With DFT (PBE), we obtain for Ga1 K2 Na1 P2 [Ibam, #72] (+3% uniaxial strain along [010]) a unit-cell parameter a of 6.584 Å, a cell length b of 15.07 Å, a c-axis length of 6.397 Å, a mass per unit volume of 2.437 g/cm³, an avg. NN distance rNN of 2.804 Å and a shortest center-to-vertex distance in the P coordination polyhedron of 2.485 Å. As measured, Ga1 K2 Na1 P2 (Ibam) has a = 6.613, b = 14.49, c = 6.401 Å (diffraction, on the paper's own axes). As measured, unstrained Ga1 K2 Na1 P2 (orthorhombic, Ibam) has a density of 2.521 g/cm³ (X-ray density).
With hybrid DFT (HSE06), we obtain for Hf2GeO6 [P-3m1] a calculated minimum direct energy gap of 3.817 eV.
Calculations on Mg1 Se3 Te3 Zn5 [P3m1, #156] (+3.38% shear strain between [11-20] and [0001]) with DFT (PBEsol) (remark: without LO-TO splitting) yield a maximum zone-center phonon frequency (no LO-TO splitting) of 283 cm^-1.
Calculations on Pt2Ge [P63/mmc] (at 15 GPa) with DFT (PBE) yield a DOS within ~0.2 eV of EF of 0.622 states/eV per atom.
With optB88-vdW, we obtain for As1 I1 Ru1 [P-6m2, #187] a DOS within ~0.2 eV of EF of 1.167 states/eV per atom.
Calculations on As1 Ga6 P5 [P3m1, #156] (+1% biaxial strain in the (0001) plane) with PBE+D3 yield a mean atomic volume of 21.7 A^3/atom.
Calculations on orthorhombic calcium dichloride [Pnnm, #58] with DFT (PBEsol) yield an εs of 7.1. In the lab, it shows a static permittivity of 10.5 (deformed rutile).
Calculations on Ga4 In4 S1 Se7 [P3m1, #156] with PBE+D3(BJ) yield a mean atomic volume of 26.4 A^3/atom.
With DFT (PBEsol), we obtain for lutetium trifluoride [P-3c1, #165] (+3.6% uniaxial strain along [0001]) (remark: doubtful) an electron effective mass of 0.53 m_0.
With DFT (r2SCAN), we obtain for SiSn [F-43m] (remark: without LO-TO splitting) a maximum zone-center phonon frequency (no LO-TO splitting) of 349 cm^-1.
With DFT (PBEsol), we obtain for Pb1 S1 Se1 Te2 Zn3 [Cm, #8] a ΔHf of -0.41 eV/atom.
Calculations on Rb2PbSnF6 [P4/mmm] (on the lattice of Cs2PbSnF6) with DFT (PBEsol) yield a hole conductivity effective mass (directional harmonic mean) of 0.277 m_0.
With GW (G0W0@PBE), we obtain for antifluorite dilithium telluride (at 1 GPa) a calculated energy gap of 3.73 eV.
With PET-MAD-S 1.6 (machine-learned potential), we obtain for Cd1 O2 Zn1 [R3m, #160] a mean atomic volume of 13.9 A^3/atom.
With DFT (PBEsol), we obtain for ZrTi3Mo4Si8 [C2] (-2.25% uniaxial strain along [100], other dimensions held) a DOS within ~0.4 eV of EF of 0.595 states/eV per atom, a strain-induced change in total energy of 4.953 meV/atom and a uniaxial stress (+ tensile, − compressive) of -4.454 GPa.
With DFT (PBE), we obtain for Ba2 Ca1 Hf3 O9 [Amm2, #38] (-1.2% uniaxial strain along [100]) a unit-cell parameter a of 4.113 Å, a cell length b of 5.911 Å, a c-axis length of 17.81 Å, a mass per unit volume of 7.626 g/cm³, an avg. NN distance rNN of 2.194 Å and a shortest center-to-vertex distance in the Ba coordination polyhedron of 2.866 Å.
With WC, we obtain for Ga2AlPAs2 [I-4m2] a hole conductivity effective mass (directional harmonic mean) of 0.167 m_0.
Calculations on TaWS3Te [P3m1] with LDA (VWN) yield a DOS within ~0.2 eV of EF of 0.449 states/eV per atom.
With DFT (r2SCAN), we obtain for CrO3 [Ama2] (+3% uniaxial strain along [100], other dimensions held) (remark: doubtful) an electron effective mass of 4.63 m_0.
With PET-OMat-S+D3(BJ) (machine-learned potential), we obtain for Mg1 O6 Zn5 [P3m1, #156] (+3% uniaxial strain along [1-100]) a strain-induced change in total energy of 4.007 meV/atom and a uniaxial stress (+ tensile, − compressive) of 3.587 GPa.
With DFT (PBEsol), we obtain for a sheet of Bi2 Mn1 Te4 (-0.8% biaxial strain in its plane) an E_vac − E_CBM of 4.15 eV.
Calculations on SnGeO4 [Cmmm] with HSE06@PBE yield a calculated minimum direct energy gap of 2.432 eV.
Calculations on Au1 Mn1 [Pm-3m, #221] with DFT (LDA) yield a unit-cell parameter a of 3.105 Å, a mass per unit volume of 13.97 g/cm³, an avg. NN distance rNN of 2.689 Å, a shortest center-to-vertex distance in the Au coordination polyhedron of 2.689 Å and a maximum distance from Au to its first-shell neighbors of 2.689 Å. When Au1 Mn1 (Pm-3m) is measured, a = 3.255 Å (β, CsCl type).
Calculations on Li2TaNbO6 [R-3] (+4.5% biaxial strain in the (0001) plane, other dimensions held) with PBE0@PBE yield a calculated energy gap of 5.18 eV.